{"compound": "SnPt2Se6", "space_group": "C2/m, No. 12", "system": "two-dimensional (2D) nanosheet, N = 2 layers", "method": "rev-vdW-DF2", "electron affinity [eV]": 4.70}
{"compound": "NaCl-type tin(II) selenide(0 0 1)", "system": "t_film = 6.0 Å", "method": "SCAN", "calculated band gap [eV]": 0.98, "expt.": "bulk SnSe (Pnma): band gap 0.88 eV (polycrystal, 95% dense, UV-Vis-NIR reflectance)"}
{"compound": "lead dibromide (PbBr2)", "space_group": "P-3m1, No. 164", "system": "two-dimensional (2D) nanosheet, 1 monolayer", "method": "rev-vdW-DF2", "electron affinity [eV]": 4.41}
{"compound": "dicopper oxide (Cu2O)", "space_group": "Pn-3m, No. 224", "system": "(1 1 1) face, t_film = 5.0 Å", "method": "LDA", "surface energy [J/m²]": 1.23}
{"compound": "BiSbI6", "space_group": "R3, No. 146", "system": "two-dimensional (2D) nanosheet, N = 2 layers", "method": "PBE+D3(BJ)", "cleavage energy [J/m²]": 0.22}
{"compound": "ordered W0.5Mo0.5S0.5Se1.5", "space_group": "Pmn21, No. 31", "system": "two-dimensional (2D) nanosheet, 1 monolayer", "method": "PBE+D3(BJ)", "remark": "doubtful", "electron affinity [eV]": 3.61}
{"compound": "CdHgSTe", "space_group": "Cm", "method": "PET-OMat-S (machine-learned potential)", "bulk modulus [GPa]": 38}
{"compound": "antimony tritelluride (Sb2Te3)", "space_group": "Immm, No. 71", "system": "(1 0 0) face, t_film = 8.6 Å", "method": "r²SCAN", "remark": "doubtful: it includes the strain energy of another functional's geometry", "surface energy [J/m²]": 0.17}
{"compound": "willemite-II trisilicon tetranitride", "space_group": "I-43d, No. 220", "system": "Al_Si, 1 in every 12 substituted", "method": "GGA-PBEsol", "largest spin moment on one atom [μB]": 0.063}
{"compound": "A15 Mo3Ga", "space_group": "Pm-3n", "system": "neutral Mo-on-Ga antisite, 32-atom cell, Mo-rich", "method": "MACE-MPA-0 (machine-learned potential)", "defect formation energy [eV]": 0.44}
{"compound": "wurtzite boron nitride", "system": "V_B^0, biaxially strained by +1.5% in the (0001) plane, cell of 36 atoms", "method": "GGA-PBE", "remark": "doubtful: the moment doesn't fit the electron count, so bands are partly filled on this k-mesh", "net spin moment of the cell [μB]": 1.222, "largest spin moment on one atom [μB]": 0.229}
{"compound": "RuCo2", "system": "(100)-oriented film, t_film ≈ 9 Å, surface ∥ parent {10-12}_hex, Ir replacing the outermost Co", "method": "GGA-PBEsol", "remark": "doubtful", "net moment [μB per atom]": 0.69}
{"compound": "CuIn2S4", "space_group": "Fd-3m, No. 227", "method": "GGA-PBEsol", "lattice constant a [Å]": 10.45, "density [g/cm³]": 4.912, "mean distance to the nearest neighbour [Å]": 2.367, "mean distance from Cu to its 4 nearest neighbours [Å]": 2.272}
{"compound": "ordered Zr0.5Ti0.5GeSi(1 0 0)", "space_group": "C2, No. 5", "system": "t_film = 6.6 Å", "method": "GGA-PBE", "remark": "doubtful: it includes the strain energy of another functional's geometry", "surface energy [J/m²]": 1.49}
{"compound": "B32 LiZn(1 1 1)", "system": "t_film = 14.0 Å", "method": "GGA-PBE", "remark": "doubtful", "density of states within about 0.2 eV of the Fermi level [states/eV per atom]": 0.344}
{"compound": "Co2ZrGa Heusler alloy", "method": "GGA-PBEsol", "density of states within about 0.2 eV of the Fermi level [states/eV per atom]": 0.484, "mean Fermi velocity [10⁵ m/s]": 3.157, "spin polarisation near the Fermi level [%]": 61.40, "largest spin moment on one atom [μB]": 0.560}
{"compound": "cubic zinc telluride", "system": "Ag_Zn, 1 in every 16 substituted", "method": "GGA-PBE", "substitution energy [eV]": 1.21}
{"compound": "TiCo2Al2(1 1 0)", "space_group": "I4mm, No. 107", "system": "t_film = 4.0 Å", "method": "revPBE", "work function [eV]": 4.03}
{"compound": "FeCoPt2", "space_group": "Pmmm, No. 47", "method": "GGA-PBEsol", "volume [Å³ per atom]": 13.2}
{"compound": "Ga2CS", "space_group": "P3m1, No. 156", "system": "V_Ga^0 (4-fold site), +2% biaxial strain in the (0001) plane of the ordered structure, 36-atom supercell", "method": "PBE+D3", "remark": "doubtful: the moment doesn't fit the electron count, so bands are partly filled on this k-mesh", "net spin moment of the cell [μB]": 2, "largest spin moment on one atom [μB]": 0.855}
{"compound": "B2 IrAl", "space_group": "Pm-3m", "system": "Si substituting for Al, 1 in 16", "method": "MACE-MPA-0 (machine-learned potential)", "substitution energy [eV]": 1.07}
{"compound": "InGa2Al3Sb6", "space_group": "C2, No. 5", "method": "LDA", "calculated smallest direct gap [eV]": 0.253}
{"compound": "CoNiSi4", "space_group": "R-3m", "method": "PET-OMat-S (machine-learned potential)", "volume [Å³ per atom]": 13.0}
{"compound": "A15 Nb3Ge", "space_group": "Pm-3n", "system": "neutral Ge vacancy, 32-atom cell, Nb-rich", "method": "GGA-PBEsol", "defect formation energy [eV]": 3.34}